At the PET-OMat-S (machine-learned potential) level, a neutral vacant Sn site in SnReS4 (P-6m2) (24-atom cell, from the pure elements) (remark: doubtful: it includes the strain energy of another functional's geometry) shows a defect formation energy of 2.95 eV.
According to RPBE+D3, the LaB6 (111) surface (Pm-3m) (11.9 Å film) has a work function of 3.83 eV. As measured, the (111) surface of LaB6 (Pm-3m) has a work function of 2.8 eV (single crystal, (111) face, 300 K, field-emission retarding potential).
At the PET-OMat-S (machine-learned potential) level, BaZn2Ga2 (P4/nmm) shows an elastic constant C44 of 30.36 GPa.
At the PBE+D3 level, the (110) surface of zinc-blende ZnSe (F-43m) (15.9 Å film) shows an ionization energy of 5.85 eV. As measured, it has an ionisation energy of 6.82 eV ((110) face, photothreshold).
According to LDA, the CdGeO3 (11-20) surface (R-3c) (5.3 Å film) has an ionization energy of 6.50 eV.
According to LDA, a (001) film of MgO (about 8 Å thick) has an electron affinity of 1.79 eV.
According to MACE-MPA-0+D3(BJ) (machine-learned potential), Al at the Be position in BeBr2 (P3_121) (1 in 9) has a substitution energy of 0.38 eV.
According to r2SCAN+D3(BJ), a neutral Sb vacancy in Ga6P3Sb2As (P1) (48-atom cell, from the pure elements) (remark: doubtful: it includes the strain energy of another functional's geometry) has a defect formation energy of 2.79 eV.
At the PBE level, the PbCdSeTe (11-20) surface (R3m) (4.4 Å film) shows a calculated smallest direct gap of 2.182 eV.
At the MACE-MPA-0 (machine-learned potential) level, Al8C4SO3 (R3m) (remark: doubtful: it relaxed to a cell whose proportions differ from the given one's by over 8%) shows an elastic Debye temperature of 526.9 K.
At the LDA level, the wurtzite GaN (10-10) surface (11.0 Å film) shows a calculated smallest direct gap of 1.765 eV. In experiments on bulk GaN (wurtzite, P63mc), the band gap is 3.51 eV (2 K).
At the PBE+D3(BJ) level, a sheet of WTiS2Se2 (Cm) (1 layer) shows a mean distance to the nearest neighbour of 2.452 Å, a height between the outermost atoms of 3.287 Å, a lattice constant a of 3.276 Å and a lattice constant b of 5.759 Å.
At the PBE level, Al substituting for Hf in HfS2 (I-42d) (25% Al) shows a net spin moment of the cell of 1 μB and a largest spin moment on one atom of 0.237 μB.
According to PBE, a (010) film of Ga2AlAsSb2 (about 9 Å thick ({100} on the underlying tetragonal axes), with N for the outermost As) has a work function of 4.55 eV.
According to AM05, SnPbGe2 (Pm) (remark: doubtful: it includes the strain energy of another functional's geometry) has an energy of formation of 0.19 eV/atom.
At the SevenNet-l3i5 (machine-learned potential) level, the CuGaSSe (010) surface (Cc) (11.5 Å film) shows a surface energy of 0.37 J/m2.
At the PET-OMat-S (machine-learned potential) level, Si3Ge2Sn (P3m1) shows an energy of formation of 0.10 eV/atom.
According to HSE06@PBE, the rock-salt MgS (001) surface (7.8 Å film) has an electron affinity of 2.36 eV.
At the PBEsol level, La6In8ICl (I4/m) shows a volume of 27.7 Å³/atom.
At the PBE level, the rock-salt InN (001) surface (9.3 Å film) shows a density of states within about 0.2 eV of the Fermi level of 0.060 states/eV per atom.
At the PBEsol level, a neutral vacant F site (next to 1 Zn) in Rb2CaZnF6 (P4/mmm) (30-atom cell, from the pure elements) shows a defect formation energy of 5.59 eV.
According to PBEsol, the TaNbC2 (11-20) surface (R-3m) (7.9 Å film) has a surface energy of 3.57 J/m2.
According to PBE, the CoCu (11-20) surface (P-6m2) (6.2 Å film) has a mean distance to the nearest neighbour of 2.393 Å, a distance between the film's outermost nuclei of 4.979 Å and a shortest distance between two atoms of 2.310 Å.
According to WC, the In3Sr (0001) surface (P6_3/mmc) (7.5 Å film) (remark: doubtful) has a density of states within about 0.2 eV of the Fermi level of 0.518 states/eV per atom.
At the r2SCAN+D3(BJ)-ATM level, the Mg2SnZn3S3Se3 (10-10) surface (P31m) (12.1 Å film) shows an electron affinity of 3.32 eV.
According to PBEsol, a neutral vacant Al site in CsCl-type IrAl (32-atom cell, Al-rich) has a defect formation energy of 2.11 eV.
According to PBE, Al at the Cd position (site 4 of 5) in Cd5STe4 (Cm) (1 in 15) (remark: doubtful) has a net spin moment of the cell of 0.379 μB and a largest spin moment on one atom of 0.019 μB.
At the WC level, the MgHg2Te3 (100) surface (I-4m2) (4.6 Å film) shows a calculated band gap of 1.63 eV.
According to LDA, a sheet of H4CdZnO4 (P2/m) (1 layer) has an ionization energy of 4.32 eV.
According to PBEsol, Zn at the Al position (site 2 of 5) in WMoAl10 (P312) (1 in 30) has a density of states within about 0.4 eV of the Fermi level of 0.208 states/eV per atom.
According to WC, Pd2AsP3 (P1) (remark: doubtful: it includes the strain energy of another functional's geometry) has an energy of formation of -0.41 eV/atom.
At the LDA level, the (001) surface of IrPt4 (I4/m) (7.9 Å film) (remark: doubtful: it includes the strain energy of another functional's geometry) shows a surface energy of 2.82 J/m2.